LiC6 (P6/mmm), +3% biaxial strain in the (0001) plane / PET-OMAD-S (machine-learned potential) / energy relative to the unstrained cell 45.64 meV/atom / mean in-plane stress, positive in tension 27.56 GPa
Sm3Cr2P3 (Cmcm) / GGA-PBE / volume 20 Å³/atom
TiGe (F-43m) / HSEsol (remark: doubtful: the step to a band edge, which was taken from another method's bands, may not hold here) / calculated smallest direct gap 0.696 eV
Cu3NbSe2S2 (Cmm2, no. 35), +0.5% biaxial strain parallel to (001) / DFT-LDA / hole mass (harmonic mean over directions) 0.644 m_e
ordered W0.5Mo0.5Se2, sheet, isotropic in-plane strain of +1% / Stillinger-Weber (force field) / energy relative to the unstrained cell 2.803 meV/atom / mean in-plane stress, positive in tension 1.397 N/m
Ba3ZrTi2S9 (P4mm) / r2SCAN meta-GGA / volume 24 Å³/atom
CaCu3Zn2 (Cmmm, no. 65) / WC / calculated band gap 0.0 eV
Ga4PAs2Sb (Amm2), -1% uniaxial strain along [010] / GFN1-xTB (tight binding) / volume 25 Å³/atom
MoNiSi (F-43m, no. 216) / GGA-PBEsol / volume 14 Å³/atom
Sn5Si6 (C2/c, no. 15) / GGA-PBE / volume 23 Å³/atom
ScPbPBr2 (P-6m2, no. 187), at a pressure of 4.5 GPa / rVV10 / calculated band gap 0.4 eV
AgCuIn (Cm, no. 8), +2% biaxial strain parallel to (001) / GGA-PBEsol / longest distance from Cu to its first shell of neighbours 3.437 Å / strain normal to the (001) plane -3.328 %
InGaPAs (Pmm2, no. 25), under uniaxial strain of +2.4% in the [010] direction / DFT-LDA / energy relative to the unstrained cell 4.032 meV/atom / uniaxial stress, positive in tension 2.353 GPa
ordered Sn0.75Ge0.25O2 (C2/m, no. 12) / GGA-PBEsol / hole mass (harmonic mean over directions) 1.438 m_e
Sn3Si3N8 (Pm), +1.2% biaxial strain in the (010) plane / revTPSS / mean electron mass 0.27 m_e
KCuAgI3 (Pmm2, no. 25) / PET-MAD-S 1.6 (machine-learned potential) / energy of formation -0.8 eV/atom
Sc2SeTe2 (R-3m, no. 166) / r2SCAN+rVV10 (remark: doubtful: it includes the strain energy of another functional's geometry) / energy of formation -1.5 eV/atom
h-BN-type magnesium oxide, under uniaxial strain of +2.25% in the [0001] direction / GGA-PBE / volume 11 Å³/atom; vs experimental value: unstrained MgO (Fm-3m): volume 9.34 Å³/atom (296 K, diffraction)
Ru4CoNiAl6 (Cmmm, no. 65) / GGA-PBEsol / net moment 0.0 μB/atom
Y2PtSnO6 (R-3, no. 148), constrained to the La2PtSnO6 lattice / LAK / density of states within about 0.2 eV of the Fermi level 0.662 states/eV per atom
Ge5Si (Imm2, no. 44), (001) biaxial strain, ε∥ = +1.5%, ε⊥ = 0 / GFN1-xTB (tight binding) (remark: without LO-TO splitting) / top optical phonon 290 cm-1
Ba4MoWCr2O12 (I4/mmm, no. 139) / MACE-MPA-0 (machine-learned potential) (remark: not the ground state) / lowest optical phonon at the zone centre (negative if imaginary) 82.30 cm⁻¹
silver(III) oxide (Ag2O3) (Fdd2, no. 43), under uniaxial strain of -1.5% in the [001] direction / GGA-PBEsol / lattice constant a 10.48 Å / lattice constant b 12.89 Å / lattice constant c 3.628 Å / density 7.151 g/cm³ / mean distance to the nearest neighbour 1.978 Å / shortest distance from Ag to its first shell of neighbours 1.956 Å; vs experimental value: Ag2O3 (Fdd2): a = 10.49, b = 12.869, c = 3.664 Å (diffraction, on the paper's own axes); unstrained Ag2O3 (Fdd2): density 7.084 g/cm³
Li4Mg2SiSn (Cmm2, no. 35), under uniaxial strain of -1% in the [001] direction / GGA-PBEsol / volume 17 Å³/atom
Li2TaNbO6 (C2, no. 5) / GGA-PBE (remark: doubtful) / hole mass (harmonic mean over directions) 1.516 m_e
Pb2HfTiO6 (I4mm, no. 107), -1% biaxial strain parallel to (100) / r2SCAN meta-GGA / hole mass (harmonic mean over directions) 0.518 m_e / energy relative to the unstrained cell 2.359 meV/atom / mean in-plane stress, positive in tension -2.609 GPa
Ni5Ga3 (Cmmm, no. 65), under uniaxial strain of -1% in the [001] direction / r2SCAN meta-GGA / density of states within about 0.2 eV of the Fermi level 0.439 states/eV per atom / energy relative to the unstrained cell 0.435 meV/atom / uniaxial stress, positive in tension -1.501 GPa
GeSb2Se4 (I-4m2, no. 119) / PW91 / energy of formation -0.2 eV/atom
HfSnS2Se2, sheet, uniaxial strain εxx = +1.5%, x ∥ shortest lattice vector / HSEsol / calculated smallest direct gap 1.008 eV
InAlO3 (R-3c, no. 167) / GW (G0W0 from PBE) / calculated band gap 3.7 eV
NaLiNb2O6 (R3, no. 146), +1% biaxial strain parallel to (10-10) / GGA-PBE / energy relative to the unstrained cell 1.052 meV/atom / mean in-plane stress, positive in tension 1.678 GPa
orthorhombic zinc silicon nitride (Pna21, no. 33), -2% biaxial strain parallel to (010) / GGA-PBE / static permittivity 10